{"compound": "orthorhombic La3NbO7", "space_group": "Cmcm", "system": "under uniaxial strain of -2.4% in the [100] direction", "method": "r2SCAN meta-GGA", "remark": "doubtful", "electron effective mass [m_e]": 1.45}
{"compound": "GaS", "space_group": "R-3m", "system": "+2.4% biaxial strain in the (0001) plane", "method": "PBE+D3(BJ)", "electron effective mass [m_e]": 0.16}
{"compound": "tetragonal F4Sn", "space_group": "I4/mmm", "system": "+1.6% biaxial (001) strain at constant perpendicular cell length", "method": "r2SCAN+D3(BJ)", "electron effective mass [m_e]": 0.57}
{"compound": "cubic Al2F2MgN2", "space_group": "F-43m", "method": "r2SCAN meta-GGA", "electron effective mass [m_e]": 0.33}
{"compound": "orthorhombic ordered Hf0.25Zr0.5Ti0.25Se2", "space_group": "Amm2", "method": "vdW-DF", "electron effective mass [m_e]": 4.63}
{"compound": "cubic Cl6NaRb2Sb", "space_group": "Fm-3m", "system": "cell parameters taken from Rb2CuSbCl6", "method": "DFT (PBEsol)", "electron effective mass [m_e]": 0.52}
{"compound": "orthorhombic BaO6PbTi2", "space_group": "Pmm2", "system": "biaxial ε∥ = +1.5%, (100) plane", "method": "AM05", "remark": "doubtful: it relaxed to a cell whose proportions differ from the given one's by over 8%", "electron effective mass [m_e]": 0.73}
{"compound": "tetragonal O8Sr2TeW", "space_group": "I-4", "method": "r2SCAN meta-GGA", "electron effective mass [m_e]": 1.02}
{"compound": "monoclinic MgO6Zn5", "space_group": "Cm", "method": "DFT (PBE)", "electron effective mass [m_e]": 0.19}
{"compound": "monoclinic ordered In0.8Al0.2N", "space_group": "C2/m", "system": "+2% biaxial (001) strain at constant perpendicular cell length", "method": "PBE+D3", "remark": "doubtful: the gap is so narrow that the bands may be inverted", "electron effective mass [m_e]": 0.08}
{"compound": "Al6P5As", "space_group": "P3m1", "system": "at 3 GPa", "method": "DFT (PBE)", "electron effective mass [m_e]": 0.32}
{"compound": "lonsdaleite (C)", "space_group": "P6_3/mmc", "measured": "C (diamond, Fd-3m): electron mass 0.386 m_e (single crystal, conductivity, time-resolved cyclotron resonance)", "method": "SCC-DFTB (tight binding)", "electron effective mass [m_e]": 0.51}
{"compound": "Al2AsSb", "space_group": "R3m", "method": "r2SCAN meta-GGA", "electron effective mass [m_e]": 0.12}
{"compound": "monoclinic Be3O3SeZn", "space_group": "Pm", "method": "AM05", "electron effective mass [m_e]": 0.35}
{"compound": "rhombohedral AgS2Sc", "space_group": "R3m", "method": "DFT-LDA", "electron effective mass [m_e]": 0.64}
{"compound": "hexagonal O3SrTi", "space_group": "P6_3/mmc", "measured": "O3SrTi (Pm-3m): electron mass 1.5 mₑ (a cyclotron mass, at a low temperature, by quantum oscillations, on electron-doped single crystals)", "method": "RPBE", "electron effective mass [m_e]": 0.65}
{"compound": "ilmenite NaO3Sb", "space_group": "R-3", "system": "biaxial ε∥ = +0.5%, (0001) plane", "method": "DFT-LDA", "electron effective mass [m_e]": 0.37}
{"compound": "InGaAl4P6", "space_group": "C222", "method": "GLLB-SC", "remark": "doubtful", "electron effective mass [m_e]": 0.37}
{"compound": "rhombohedral ordered Cd0.4Zn0.6S", "space_group": "R3m", "system": "+3.6% biaxial (0001) strain at constant perpendicular cell length", "method": "DFT (PBE)", "electron effective mass [m_e]": 0.13}
{"compound": "α-Cl9Cs3Sb2", "space_group": "P321", "system": "at 6 GPa", "method": "revPBE+D3(BJ)", "electron effective mass [m_e]": 0.38}
{"compound": "monoclinic ordered CaW0.5Mo0.5O4", "space_group": "C2", "system": "biaxial ε∥ = -1%, (010) plane", "method": "DFT (PBE)", "remark": "doubtful", "electron effective mass [m_e]": 3.78}
{"compound": "trigonal ordered Mg0.5Zn0.5Te", "space_group": "P3m1", "method": "DFT (PBE)", "electron effective mass [m_e]": 0.12}
{"compound": "K3NaTe2O6", "space_group": "P-3", "system": "-3.6% biaxial strain in the (0001) plane", "method": "r2SCAN+D4", "electron effective mass [m_e]": 1.16}
{"compound": "AlSe", "system": "2D sheet, uniaxial ε = +0.75% along the shortest lattice translation", "method": "GLLB-SC", "electron effective mass [m_e]": 0.36}